Computed values

According to r²SCAN, Pd$_{5}$Te$_{2}$ [#12] has a volume of 17.5 Å³ per atom.

At the GGA-PBEsol level, ScZrS2 [P63/mmc] shows a volume of 17.1 Å³ per atom.

At the r²SCAN level, Cu2Sb-type AlMnGe [#129] shows a volume of 14.8 Å³ per atom. Experiment gives it a volume of 15.15 Å³/atom (diffraction).

According to r²SCANh, ThBaTe$_{3}$ [#62] has a volume of 39.0 Å³ per atom.